DFT results

PBEsol run on NbV2C (Cmcm), (010) surface, 8.8 Å film finished: specific surface energy = 3.1 J/m²
MS-PBEl run on HfZrAsP (P3̄m1), neutral vacancy on the Hf sublattice (V_{Hf}), simulation box of 32 atoms finished: near-Fermi-level density of states (DOS, window half-width ≈ 0.4 eV) = 0.353 states/eV per atom
HSE06 run on FePt₂Mn (Cmmm) finished: computed bandgap energy = 0.0 eV
PBEsol run on TaNb₂N₃ (P3̄m1), O substituting for N (O_{N}) (site 4 of 4), 1 of 24 replaced finished: near-Fermi-level density of states (DOS, window half-width ≈ 0.4 eV) = 0.190 states/eV per atom
PBEsol run on Ag₂SiAs₂(1 1 0) (I4̄2d), 14.4 Å slab finished: ionization energy = 4.9 eV
PBEsol run on Hg₃Zn₅S₄Te₄ (Pm), neutral vacancy on the Hg sublattice (V_{Hg}) (next to 4 S), 32-atom cell, chemical potentials of the pure elements (remark: doubtful) finished: formation energy E_f = 1.6 eV
r²SCAN run on HfTi4C2N3 (R3m), neutral Hf vacancy, 40-atom cell finished: near-Fermi-level density of states (DOS, window half-width ≈ 0.4 eV) = 0.267 states/eV per atom
HSE06 run on MgZn₃S₄ (Pmm2), Li substituting for Mg (Li_{Mg}), 1 of 4 replaced finished: computed largest energy gap near the Fermi level = 3.616 eV, computed gap between the highest occupied and lowest unoccupied levels = 0.000 eV [experimental value: Zn0.75Mg0.25S (alloy, P63mc): band gap = 3.95 eV (film, 300 K, optical transmission)]
PBEsol run on Chevrel-phase YMo6S8 (R-3), neutral S vacancy (next to 3 Mo and 1 Y), 30-atom cell finished: near-Fermi-level density of states (DOS, window half-width ≈ 0.4 eV) = 0.383 states/eV per atom
HSE06@PBE run on tetragonal CsAuBr3 perovskite (I4/mmm) finished: computed bandgap energy = 1.0 eV [experimental value: band gap = 1.6 eV]
r²SCAN run on Ti₂Pd₃In (P3̄m1), Ni substituting for Pd (Ni_{Pd}) (next to 1 In, 6 Pd and 7 Ti), 1 of 18 replaced finished: unit cell dimension a = 4.482 angstrom, cell parameter along the c axis = 11.16 angstrom, average distance from the impurity site to the 14 nearest atoms = 2.893 angstrom, relative change in volume per atom = -0.698 %
HSE06 run on TaAu₄(1 1 0) (I4/mmm), 6.2 Å slab finished: near-Fermi-level density of states (DOS, window half-width ≈ 0.2 eV) = 0.391 states/eV per atom
SOGGA run on SrAu2SnSe4 (I222), (010) surface, 19.7 Å film finished: electron affinity = 4.2 eV
r²SCAN run on TaRu₂Pt (P4/mmm), neutral C interstitial (Cᵢ), simulation box of 32 atoms finished: max. displacement of host atoms = 0.101 angstrom
BLYP+U run on Tl₃FeCl₅ (Fmmm) finished: largest atomic spin magnetic moment = 3.628 Bohr magnetons
PBEsol run on Sc₂InSe(112̄0) (P6₃/mmc), 3.6 Å slab finished: near-Fermi-level density of states (DOS, window half-width ≈ 0.2 eV) = 1.202 states/eV per atom
r²SCAN run on Pb4SnSe5 (C2/m), (100) surface, 6.2 Å film finished: ionization energy = 4.5 eV
MACE-MPA-0 (machine-learned potential) run on LaMnSi(1 0 0) (P4/nmm), 6.0 Å slab finished: specific surface energy = 0.9 J/m²
PBEsol run on YPt₄Ge, (001)-oriented slab, thickness ≈ 14 Å, indices referred to the ordered cell, La substituted for the outermost Y finished: computed bandgap energy = 0.0 eV
r2SCAN+rVV10 run on Pt₄Ni₂GeSi₂ (Pm) finished: near-Fermi-level density of states (DOS, window half-width ≈ 0.4 eV) = 0.257 states/eV per atom
HSE06+D3(BJ) run on Hf2VSnS8 (P2/m) finished: computed bandgap energy = 0.7 eV
r²SCAN run on CdHg₅Te₆ (P3m1), neutral vacancy on the Hg sublattice (V_{Hg}) (site 1 of 5), simulation box of 36 atoms finished: average nearest-neighbor outward relaxation at the defect site = -0.231 angstrom, max. displacement of host atoms = 0.309 angstrom
PET-MAD-S 1.6 (machine-learned potential) run on Ir₂AuZn₃ (P4/mmm) finished: formation energy = -0.2 eV atom⁻¹
mBEEF run on ZrTi₅C₆ (P3̄m1) finished: near-Fermi-level density of states (DOS, window half-width ≈ 0.4 eV) = 0.140 states/eV per atom
r2SCAN+rVV10 run on Cd₂SnGeP₃As (P1) finished: electron band mass = 0.06 m_0
HSE06 run on Ni₃Sn (I4/mmm) (remark: doubtful: it includes the strain energy of another functional's geometry) finished: formation energy = -0.2 eV atom⁻¹ [experimental value: Ni3Sn (LT, P63/mmc): formation enthalpy = -99.6 kJ/mol (298 K, nominal composition Ni0.74Sn0.26, tin solution calorimetry)]
r²SCAN run on La₂Ni₃Pd₃Au (Cm) finished: formation energy = -0.5 eV atom⁻¹
r²SCAN run on Ru₂CoAl₃ (Fmmm) finished: unit cell dimension a = 5.857 angstrom, unit-cell parameter b = 5.858 angstrom, cell parameter along the c axis = 17.71 angstrom
HISS run on ScIrO4 (P21/c), (001) surface, 10.5 Å film (remark: doubtful: it includes the strain energy of another functional's geometry) finished: specific surface energy = 1.3 J/m²
optB88-vdW run on Hf₄Ti₂SiGe₃ (Amm2) finished: formation energy = -0.6 eV atom⁻¹
r²SCAN run on Sr2Zn5Sn3 (P4mm), neutral Sr vacancy (next to 4 Sn and 12 Zn), 30-atom cell finished: average nearest-neighbor outward relaxation at the defect site = -0.018 angstrom, max. displacement of host atoms = 0.164 angstrom
HSEsol run on Nb₅Ru₆Pd(0 1 0) (Immm), 10.1 Å slab finished: near-Fermi-level density of states (DOS, window half-width ≈ 0.2 eV) = 0.412 states/eV per atom